We ran GLLB-SC on ordered Ge₀.₂₅Si₀.₇₅ [P3m1] (biaxially strained by -2.4% in the (0001) plane) and found that its theoretical direct gap Eg,dir is 1.115 eV.
When InLiO₂ [P6₃/mmc] is calculated with PBEsol, the theoretical energy gap is 1.9 eV. Experiment gives InLiO2 (I41/amd) an optical gap of 4.0 eV (from a Tauc plot, at an unstated temperature, by diffuse reflectance, on a powder).
When Ag₂Al₂Cu [R3m] is calculated with PET-OMat-S (machine-learned potential), the average volume per atom is 16 Å³ per atom.
When I₂Sr [Fm3̄m] is calculated with PBE, the mass density is 4.327 g/cc, the mean nearest-neighbour (NN) spacing is 3.491 angstrom, the lattice constant a is 8.063 angstrom and the mean I-site bond distance (CN = 4) is 3.491 angstrom. When I2Sr (Pbca) is measured, the density is 4.55 g/cm³.
We ran rSCAN on CO₈Si₂Sn [C2] and found that its average electron effective mass is 0.65 mₑ.
When As₄Ta₅ [I4/m] is calculated with AM05, the E_form is -0.5 eV atom⁻¹.
When PtReSb [F4̄3m] (at the lattice parameters of MnPtSb) is calculated with PBEsol (remark: without LO-TO splitting), the highest-frequency Γ mode without LO–TO splitting is 161 cm-1.
We ran PET-OMat-S (machine-learned potential) on NiPtSi₃ [P3m1] (remark: without LO-TO splitting) and found that its highest-frequency Γ mode without LO–TO splitting is 340 cm-1.
We ran PBEsol on HfTa2C2Si [P-3m1] (at 10 GPa) and found that its D(E) averaged from about 0.2 eV below to about 0.2 eV above EF is 0.547 states/eV per atom.
When rhombohedral BaTiO3 [R3m] (+2% uniaxial strain along [0001]) is calculated with HSE06, the theoretical energy gap is 4.2 eV. When unstrained BaTiO3 (perovskite, P4mm) is measured, the band gap is 3.3 eV (approximate).
When MgPb₂Se₂Te [P3̄m1] ([0001] axis strained uniaxially by +2.4%) is calculated with HSE06@PBE, the theoretical direct gap Eg,dir is 1.325 eV.
When Co₂W [P3̄m1] (at the lattice parameters of FeCo₂) is calculated with PBEsol, the D(E) averaged from about 0.2 eV below to about 0.2 eV above EF is 1.112 states/eV per atom and the mean Fermi velocity ⟨vF⟩ is 3.295 10⁵ m/s.
We ran MACE-MPA-0 (machine-learned potential) on AuBaBi [P6₃/mmc] (at the lattice parameters of BaAgBi) and found that its Voigt–Reuss–Hill shear modulus is 18.23 GPa, its VRH Young's modulus is 46.31 GPa, its single-crystal elastic constant C11 is 63.41 GPa, its single-crystal elastic constant C12 is 26.22 GPa, its single-crystal elastic constant C13 is 21.59 GPa and its single-crystal elastic constant C33 is 43.28 GPa.
When MoTi [Cmmm] is calculated with PBE, the Fermi-level density of states is 1.199 states/eV per atom, the mean Fermi velocity ⟨vF⟩ is 4.419 10⁵ m/s, the Voigt–Reuss–Hill shear modulus is 42.63 GPa, the VRH Young's modulus is 118.3 GPa, the Hill-averaged Poisson ratio is 0.388 and the longitudinal wave velocity of the polycrystalline aggregate is 5.576 km/s.
We ran r2SCAN on GeO₅W [I4mm] (remark: doubtful) and found that its average electron effective mass is 1.13 mₑ.
We ran PBE+D3(BJ) on ordered In₀.₇₅Ga₀.₂₅Se [P3m1] (remark: without LO-TO splitting) and found that its highest-frequency Γ mode without LO–TO splitting is 256 cm-1.